{"compound": "Pd5Ni2Sb", "space_group": "I4/mmm", "method": "DFT-r2SCAN", "remark": "doubtful", "cell volume per atom [Å³ per atom]": 14.6}
{"compound": "MnCo2Al2Ga2", "space_group": "Fmm2", "method": "PET-OMat-S (machine-learned potential)", "cell volume per atom [Å³ per atom]": 13.4}
{"compound": "K5H4Br", "space_group": "#166", "method": "DFT-PBEsol", "cell volume per atom [Å³ per atom]": 24.7}
{"compound": "TiMo2S2Se4", "space_group": "P3m1", "system": "-1% uniaxial strain along [1-100]", "method": "rev-vdW-DF2", "cell volume per atom [Å³ per atom]": 20.3}
{"compound": "W3Se4STe", "space_group": "#8", "system": "P = 1 GPa", "method": "optPBE-vdW", "cell volume per atom [Å³ per atom]": 21.6}
{"compound": "IrOBr", "space_group": "#59", "method": "rVV10", "cell volume per atom [Å³ per atom]": 18.5}
{"compound": "Nb2MoTe6", "space_group": "C2/m", "system": "-0.5% biaxial strain in the (100) plane", "method": "r2SCAN+D3(BJ)", "cell volume per atom [Å³ per atom]": 26.5}
{"compound": "La4PdPtN4 (lanthanum palladium platinum nitride)", "space_group": "#65", "method": "PET-OMat-S (machine-learned potential)", "cell volume per atom [Å³ per atom]": 17.9}
{"compound": "Lu6In2O", "space_group": "Fm-3m", "system": "+1% biaxial strain in the (001) plane", "method": "DFT-PBEsol", "cell volume per atom [Å³ per atom]": 22.6}
{"compound": "intermetallic Sc5RhPd4", "space_group": "#123", "method": "MACE-MPA-0 (machine-learned potential)", "cell volume per atom [Å³ per atom]": 17.9}
{"compound": "orthorhombic NiGe", "space_group": "#62", "system": "+1% equibiaxial strain in (001)", "method": "DFT-PBEsol", "cell volume per atom [Å³ per atom]": 13.2, "expt.": "unstrained NiGe (Pnma): volume = 13.40 Å³/atom (diffraction)"}
{"compound": "intermetallic ZrPdGa", "space_group": "#194", "method": "DFT-HSE06", "cell volume per atom [Å³ per atom]": 17.1}
{"compound": "9R-ZnS", "space_group": "#160", "method": "TM", "remark": "doubtful: the cell isn't fully relaxed", "cell volume per atom [Å³ per atom]": 19.4, "expt.": "ZnS (P63mc): volume = 19.81 Å³/atom (diffraction)"}
{"compound": "Nb2Se9 (niobium selenide)", "space_group": "#15", "method": "HSE06+D3", "cell volume per atom [Å³ per atom]": 26.4}
{"compound": "LaLuO3 (lanthanum lutetium oxide)", "space_group": "#156", "method": "PET-OMAD-S (machine-learned potential)", "remark": "doubtful: it relaxed to a cell whose proportions differ from the given one's by over 8%", "cell volume per atom [Å³ per atom]": 14.3}
{"compound": "Zr2TaVGe2 (zirconium tantalum vanadium germanide)", "space_group": "#71", "method": "DFT-r2SCAN", "cell volume per atom [Å³ per atom]": 17.7}
{"compound": "ScHfNO2", "space_group": "I212121", "method": "MACE-MPA-0 (machine-learned potential)", "cell volume per atom [Å³ per atom]": 12.4}
{"compound": "GeI3", "space_group": "#148", "method": "CHGNet 0.3.0+D3(BJ) (machine-learned potential)", "remark": "doubtful: it relaxed to a cell whose proportions differ from the given one's by over 8%", "cell volume per atom [Å³ per atom]": 37.6}
{"compound": "TaMoRuCo4Rh", "space_group": "Amm2", "system": "-3% uniaxial strain along [100]", "method": "MACE-MPA-0 (machine-learned potential)", "cell volume per atom [Å³ per atom]": 12.7}
{"compound": "NbMoSe5 (niobium molybdenum selenide)", "space_group": "#11", "method": "rev-vdW-DF2", "cell volume per atom [Å³ per atom]": 21.6}
{"compound": "ZnSnSb2 (zinc tin antimonide)", "space_group": "#122", "system": "-3% equibiaxial strain in (110)", "method": "DFT-HSE06", "cell volume per atom [Å³ per atom]": 30.4}
{"compound": "intermetallic CoCu4Al5", "space_group": "#12", "method": "DFT-r2SCAN", "cell volume per atom [Å³ per atom]": 13.4}
{"compound": "AuAgCl6", "space_group": "P312", "system": "+2.25% biaxial strain in the (0001) plane", "method": "DFT-HSE06", "cell volume per atom [Å³ per atom]": 25.7}
{"compound": "BeZnPb2As4 (beryllium zinc lead arsenide)", "space_group": "#121", "method": "DFT-r2SCAN", "cell volume per atom [Å³ per atom]": 25.1}